Computed values

As substituting for Se in MgPb2S2Se in I4/mmm (1 in 5) was studied in r²SCAN+rVV10 (remark: doubtful: the cells may be in different spin or electronic states, so their differences needn't come from the stated change), where its theoretical widest band gap in the vicinity of the Fermi level equals 1.226 eV. RhPSe in P213 was studied in PET-OMAD-S+D3(BJ) (machine-learned potential), where its volume per atom equals 15.6 Å³ per atom. Within DFT-r2SCAN, antimony on the cadmium site (site 1 of 3) in Mg2Cd3Te5 in Cm (1 in every 9 substituted) is found to have a net spin magnetization integrated over the cell of 0.995 μ_B and a largest single-site spin moment (m_max) of 0.301 μ_B. Li2Cu2TiS4 in I-42m was studied in MACE-MPA-0 (machine-learned potential), where its polycrystalline shear modulus in the Voigt-Reuss-Hill approximation equals 20.90 GPa, its modulus of elasticity (Hill average) equals 53.16 GPa, its C11 equals 80.51 GPa, its C12 equals 24.23 GPa, its C13 equals 22.61 GPa and its C33 equals 55.13 GPa. Within TASK, In2Ga2S3Te in P3m1 is found to have a theoretical widest band gap in the vicinity of the Fermi level of 1.363 eV and a theoretical HOMO-LUMO energy gap ΔEHL of 1.363 eV. Within DFT (LDA), NiAs-type scandium monotelluride in P63/mmc is found to have a N(E) within ~0.4 eV of EF of 0.764 states/eV per atom. Within r²SCAN+SOC, CsAgCl3 in I4/mmm (remark: doubtful) is found to have a N(E) within ~0.4 eV of EF of 0.229 states/eV per atom. A neutral missing nitrogen atom in K2SrNiN6O12 in Fm-3 (simulation box of 44 atoms) was studied in DFT-PBEsol (remark: doubtful), where its theoretical widest band gap in the vicinity of the Fermi level equals 0.685 eV. Within DFT-r2SCAN, MoRh6Sn in P4/mmm is found to have a lattice parameter along the a axis of 3.869 Å and a unit-cell edge length c of 7.778 Å. Cd6S2Se3Te (10-10) in P31m (19.3 Å thin film) was studied in TM (remark: doubtful: it includes the strain energy of another functional's geometry), where its surface energy γ equals 0.36 J m-2. Pb4Sn3S6Se in Cm was studied in DFT-r2SCAN, where its lattice parameter along the a axis equals 14.04 Å, its unit-cell parameter b equals 4.192 Å and its unit-cell edge length c equals 12.80 Å. Within N12, C substituting for N (site 3 of 4) in Sc3InN4 in Cmmm (1 in 16) (remark: doubtful) is found to have a net spin magnetization integrated over the cell of 0.459 μ_B and a largest single-site spin moment (m_max) of 0.121 μ_B. Zn3CdHg4Te8 in Cm was studied in DFT-PBEsol, where its average bond length from Cd to its 4 closest atoms equals 2.807 Å and its average bond length from Zn to its 4 closest atoms equals 2.679 Å. Within DFT-PBEsol, a (100) slab of zirconium disilicide (ZrSi2) in Cmcm (9.2 Å thin film) is found to have a surface energy γ of 2.16 J m-2. An atomically thin sheet of HfSHBr in R3m (layer count 1) was studied in rev-vdW-DF2, where its ΔEf equals -1.30 eV per atom. Ir2Rh (10-11) in P-3m1 (11.0 Å thin film) was studied in DFT-PBEsol, where its surface energy γ equals 3.22 J m-2. Within DFT-HSE06, lithium superoxide (LiO2) in Pbca (remark: doubtful: it includes the strain energy of another functional's geometry) is found to have a ΔEf of -0.82 eV per atom. Within DFT-r2SCAN, Mg substituting for La in Ba2LaRuO6 in P-1 (1 in 4) (remark: not the ground state; doubtful) is found to have a net spin magnetization integrated over the cell of 11 μ_B. Strontium on the scandium site in AlB2-type scandium diboride (1 in every 8 substituted) was studied in DFT-HSE06, where its N(E) within ~0.4 eV of EF equals 0.224 states/eV per atom. The (110) surface of Hf4CuZn3 in P4/mmm (4.6 Å film) was studied in DFT-HSE06 (remark: doubtful: it includes the strain energy of another functional's geometry), where its surface energy γ equals 1.89 J m-2. Experimentally, CuSbS2 (Pnma) has a volume of 20.69 Å³/atom (diffraction). copper antimony disulphide (CuSbS2) in C2/c was studied in DFT-r2SCAN (remark: doubtful: it relaxed to a cell whose proportions differ from the given one's by over 8%), where its volume per atom equals 23.4 Å³ per atom. K2Pd3Te4 (001) in Fmmm (20.2 Å thin film) was studied in optB88-vdW, where its surface energy γ equals 0.20 J m-2. Hf2TaTiV4Ge4 in Amm2 was studied in DFT-PBEsol (remark: doubtful: the average over energy may be far from the value at the Fermi level itself, and can even change the other way), where its N(E) within ~0.4 eV of EF equals 0.489 states/eV per atom. Within r²SCAN+SOC, neutral boron at an interstitial site in Au2Cu4Sn3Bi3 in P3m1 (supercell size: 36 atoms, reference: pure elements) (remark: doubtful) is found to have a defect formation energy of 2.38 eV. Ni substituting for Si in 1T-SiTe2 in P-3m1 (1 in 9) was studied in vdW-DF3-opt1 (remark: doubtful), where its N(E) within ~0.4 eV of EF equals 0.421 states/eV per atom. Within DFT-HSE06, Si substituting for As (site 2 of 6) in In6GaPAs6 in Cm (1 in 18) is found to have a theoretical HOMO-LUMO energy gap ΔEHL of 0.000 eV. Au4AgIn in P2/m was studied in HISS, where its N(E) within ~0.4 eV of EF equals 0.232 states/eV per atom. A (001) film of CoNi (about 8 Å thick ({10-11} on the underlying hexagonal axes), with Mn for the outermost Co) was studied in DFT-r2SCAN, where its work function φ equals 4.72 eV. Tungsten on the niobium site (site 3 of 4) in Nb2CN in P3m1 (dopant: W, 25%) was studied in r²SCAN+SOC, where its N(E) within ~0.4 eV of EF equals 0.379 states/eV per atom. Within r²SCAN+rVV10, MgZr3Ru2 in P4/mmm is found to have a N(E) within ~0.4 eV of EF of 0.486 states/eV per atom. Experiment gives undoped CaSnO3 (Pnma) a band gap of 4.6 eV (powder, diffuse reflectance). Within DFT-HSE06, niobium on the tin site in calcium metastannate (CaSnO3) in Pnma (1 in every 8 substituted) (remark: doubtful: the run may have ended in a false, metastable or unconverged electronic or spin state) is found to have a theoretical widest band gap in the vicinity of the Fermi level of 4.209 eV and a theoretical HOMO-LUMO energy gap ΔEHL of 0.000 eV. Within DFT-PBEsol, a (101) film of SrNi2Ga2 (about 12 Å thick (on the ordered crystal's own axes), with Al for the outermost Ga) is found to have a N(E) within ~0.2 eV of EF of 0.556 states/eV per atom.